First-principles data

## monoclinic LaTaO4 in P21/c
HSE06 results
average volume per atom: 13.6 Å³ per atom
observed: volume = 13.58 Å³/atom (diffraction)

## Tl$_{8}$Ge$_{5}$O$_{14}$ in #167, nitrogen replacing oxygen (N$_{\mathrm{O}}$)
r2SCAN, against HSE06's band edges results
defect acceptor level above the valence band edge: 1.09 eV
depth of the deepest energy level introduced by nitrogen: 1.09 eV

## Ta$_{2}$Ru$_{8}$Al$_{7}$Si in #38
r²SCAN results
magnetization M: 0.00 μ_B/atom

## Cs$_{2}$I in #136
r²SCAN results
ρ$_{calc}$: 2.70 g/cm^3
E$_{hull}$ (compound itself excluded from the hull): 67 meV atom⁻¹
cohesive energy E$_{c}$: 1.99 eV/atom
total DOS at the Fermi energy: 0.42 per eV per atom

## TiTa$_{3}$S$_{6}$ in #51
r2SCAN+rVV10 results
theoretical VBM–CBM gap: 0.00 eV

## KGaS2 in I-42d, face: (0 0 1)
a learned potential, on slabs that it relaxed and DFT didn't results
average surface energy of the equilibrium crystal shape from slabs relaxed with a machine-learned potential rather than DFT: 0.51 J/m2
Wulff area fraction of the main facet family from slabs relaxed with a machine-learning potential but not with DFT: 46 %
flatness of the Wulff polyhedron based on surface slabs relaxed only with a machine-learned force field: 1
equilibrium crystal shape (ECS) elongation from MLFF-relaxed slabs without DFT relaxation: 1.19
equilibrium morphology sphericity (slabs optimised by ML potential, not by DFT): 0.92
relative area of the {001} form in the equilibrium morphology (slabs optimised with a machine-learning force field, not by DFT): 2 %

## KLiAgSbS$_{4}$ in #82
r2SCAN+rVV10 results
ρ$_{calc}$: 3.49 g/cm^3
E$_{hull}$ (compound itself excluded from the hull): 5 meV atom⁻¹
cohesive energy E$_{c}$: 3.36 eV/atom

## Y4Ta12O35Se in Cm
r2SCANh results
magnetization M: 0.00 μ_B/atom